EuAuCd (Pnma): theory against experiment

Volume. Calculations give 24.8 Å³/atom with DFT-r2SCAN, 26.31 Å³/atom with PBE+U and 25.4 Å³/atom with DFT-PBE. Experiment gives 24.91 Å³/atom (diffraction).